Simulation summary

Calculations on the (11-20) surface plane of MgCdSSe (P3m1) (4.2 Å thick film) with mBEEF yield a CBM depth below vacuum of 3.5 eV.
With HSE06, we obtain for a neutral missing zinc atom (V_{Zn}) in WPt6Zn intermetallic (P4/mmm) (32-site supercell, all Δμ = 0 relative to the elemental phases) (remark: doubtful: it includes the strain energy of another functional's geometry) a defect formation energy of 2.2 eV.
With PBEsol, we obtain for Cd4ZnSe2Te3 (R3m) (remark: doubtful: the gap is so narrow that the bands may be inverted) a hole eff. mass (directional harmonic avg.) of 0.129 mₑ.
Calculations on the (001) surface of BaCuBSe3 (C2/m) (7.1 Å film) with vdW-DF yield a specific surface energy of 0.2 J m⁻².
Calculations on barium replacing potassium (Ba_{K}) (site 1 of 2) in potassium scandium thallium chloride K2ScTlCl6 (R3) (1 of 8 replaced) with HSE06 yield a calculated maximum bandgap in the neighbourhood of the Fermi energy of 4.415 eV, a calculated electronic gap between occupied and empty levels of 0.000 eV, a total spin magnetic moment of the cell of 1 Bohr magnetons and a max. atomic spin moment m_s of 0.231 Bohr magnetons.
With r2SCAN, we obtain for Sb substituting for Cd (site 2 of 2) in Cd3ZnSe4 (Amm2) (1 in 12) a unit cell dimension a of 4.226 Å, a b lattice parameter of 8.527 Å, a unit cell dimension c of 12.20 Å, an average distance from the dopant site to its 4 nearest neighbors of 2.852 Å and a change in average atomic volume of 0.877 %.
Calculations on Al substituting for Pt in Bi2Pt2O7 (Fd-3m) (1 in 8) with MS0 (remark: doubtful: it includes the strain energy of another functional's geometry) yield a substitutional energy of -6.0 eV.
Calculations on a neutral N vacancy (next to 1 Al and 3 Ga) in Ga5AlN6 (C222) (24-atom cell) with PBEsol yield a calculated maximum bandgap in the neighbourhood of the Fermi energy of 1.672 eV and a calculated electronic gap between occupied and empty levels of 0.000 eV.
With PBEsol, we obtain for the (0001) surface plane of yttrium fluoride YF3 (P-3c1) (6.9 Å thick film) an ionisation energy of 8.8 eV.
Calculations on the (10-10) surface plane of NiAs-type NbS (P63/mmc) (14.1 Å thick film) with PBEsol yield a density of states within about 0.2 eV of the Fermi energy of 0.641 states/eV per atom.
With PBEsol, we obtain for a neutral missing selenium atom (V_{Se}) in a sheet of Sn3S4Se2 (supercell size: 27 atoms) a calculated maximum bandgap in the neighbourhood of the Fermi energy of 0.660 eV and a calculated electronic gap between occupied and empty levels of 0.660 eV.
Calculations on a neutral Zr vacancy in MgZrAuAg (F-43m) (32-atom cell) with r2SCAN yield an average outward displacement of the defect's nearest neighbors of -0.373 Å and a largest displacement of a host atom of 0.883 Å.
Calculations on MgTl2SiTe3Se (Cm) with TASK yield a hole eff. mass (directional harmonic avg.) of 0.620 mₑ.
Calculations on the uranium molybdenum tungsten nitride U2MoWN8 (I4/mmm) with PBEsol (remark: doubtful: the cell and its end members may not have kept one structure) yield an energy relative to the composition-weighted average of UWN4 and UMoN4 in their P4/mmm forms of -0.928 meV/atom.
Calculations on Sr2SiGeF2 (Cm) with HSE06 yield an energy relative to the composition-weighted average of SrGeF and SrSiF in their R-3m forms of 4.498 meV/atom.
With vdW-DF-cx, we obtain for the neutral copper interstitial (Cu_{i}) in lanthanum gold sulfide LaAuS2 (Pbcm) (32-site supercell, all Δμ = 0 relative to the elemental phases) (remark: doubtful: it includes the strain energy of another functional's geometry) a defect formation energy of 1.3 eV.
Calculations on a neutral missing tin atom (V_{Sn}) (site 1 of 2) in cadmium tin selenide CdSnSe2 (P-1) (supercell size: 24 atoms) with LDA yield a calculated electronic gap between occupied and empty levels of 0.000 eV.
Calculations on ZnTe (C222) with r2SCAN yield a V/N of 26 Å^3/atom. As measured, ZnTe (F-43m) has a volume of 28.22 Å³/atom (diffraction).
With OFR2, we obtain for neutral rhodium on the antimony site (Rh_{Sb}) in rhodium gallium antimonide RhGaSb (F-43m) (24-site supercell, all Δμ = 0 relative to the elemental phases) (remark: doubtful: it includes the strain energy of another functional's geometry) a defect formation energy of 1.2 eV.
Calculations on the tin germanide Sn3Ge2 (Cm) with HSE03 yield a density of states within about 0.4 eV of the Fermi energy of 0.393 states/eV per atom.
Calculations on a (001) film of RuNiSi (about 10 Å thick (on the ordered crystal's own axes)) with HSE06 yield a calculated band gap of 0.0 eV.
Calculations on the (110) surface of Pt3Cu2 (P4/m) (12.9 Å film) with r2SCAN yield a workfunction of 4.9 eV.
Calculations on the (100) surface plane of Zr6PtPd intermetallic (I4/mmm) (9.3 Å thick film) with HSE12s yield a density of states within about 0.2 eV of the Fermi energy of 0.768 states/eV per atom.
Calculations on a neutral missing manganese atom (V_{Mn}) in MnCl2Br2 (P-1) (30-site supercell, all Δμ = 0 relative to the elemental phases) with r2SCAN+rVV10 (remark: doubtful: it includes the strain energy of another functional's geometry) yield a defect formation energy of 4.5 eV.